akimotoite (magnesium metasilicate) was studied in DFT (r2SCAN), where its theoretical VBM–CBM gap equals 6.82 eV. When MgSiO3 (enstatite, Pbca) is measured, the band gap is 8.8 eV (300 K, normal-incidence specular reflectance).
Within PBEsol+SOC, the scandium palladium antimonide ScPdSb (F-43m, No. 216) (with the lattice vectors of ScNiSb) is found to have a theoretical VBM–CBM gap of 0.28 eV. In the lab, unstrained ScPdSb (F-43m) shows a band gap of 0.23 eV.
Within PBE0, Cd2TeS (P-4m2, No. 115) is found to have a theoretical VBM–CBM gap of 1.95 eV.
Within DFT (PBEsol), the gallium aluminum nitride GaAl3N4 (P-4m2, No. 115) (uniaxially strained by +3% along [001]) is found to have a theoretical VBM–CBM gap of 3.00 eV. When GaAl3N4 (alloy, P63mc) is measured, the band gap is 5.2 eV (film, doped, 295 K, photoluminescence).
cubic perovskite rubidium zinc fluoride was studied in DFT (PBE), where its theoretical VBM–CBM gap equals 3.84 eV.
Within PBE+SOC, the hafnium germanide Hf2Ge (I4/mcm, No. 140) (+1.5% equibiaxial strain in (001)) is found to have a theoretical VBM–CBM gap of 0.00 eV. Experiment gives unstrained Hf2Ge (I4/mcm) a band gap of 0 eV (metallic, no gap).
CrB-type calcium monosilicide (-0.8% equibiaxial strain in (001)) was studied in DFT (PBEsol), where its theoretical VBM–CBM gap equals 0.00 eV.
the W-V compound WV2 (Fd-3m, No. 227) (with the lattice vectors of TaV2) was studied in DFT (PBEsol), where its theoretical VBM–CBM gap equals 0.00 eV.
shandite-type Ni3Sn2S2 (uniaxially strained by +1.2% along [0001]) was studied in DFT (r2SCAN), where its theoretical VBM–CBM gap equals 0.00 eV. In the lab, unstrained Ni3Sn2S2 (R-3m) shows a band gap of 0 eV (metallic, no gap).
the Cd-Pt compound CdPt (P-6m2, No. 187) was studied in PBE+SOC, where its theoretical VBM–CBM gap equals 0.00 eV.
Within GLLB-SC, ZnTe (F-43m) is found to have a theoretical VBM–CBM gap of 2.09 eV. In experiments on it, the band gap is 2.25 eV (zinc blende).
rutile tin dioxide was studied in HSE06@PBE, where its theoretical VBM–CBM gap equals 2.72 eV. In the lab, it shows a band gap of 3.6 eV (bulk).
Cs4I3Cl (Im-3m, No. 229) was studied in DFT (LDA), where its theoretical VBM–CBM gap equals 3.88 eV.
Within DFT (LDA), wurtzite zinc sulphide (under uniaxial strain of +2.4% in the [0001] direction, other dimensions fixed) is found to have a theoretical VBM–CBM gap of 2.23 eV. When unstrained ZnS (2H, P63mc) is measured, the band gap is 3.91 eV (2 K, gap at Gamma).
Within DFT (PBE), rock-salt lutetium monosulfide (Fm-3m, No. 225) (+0.75% equibiaxial strain in (001)) is found to have a theoretical VBM–CBM gap of 0.00 eV.
the copper silver bromide Cu3AgBr4 (Pm-3m, No. 221) was studied in GFN1-xTB (tight binding), where its theoretical VBM–CBM gap equals 1.11 eV.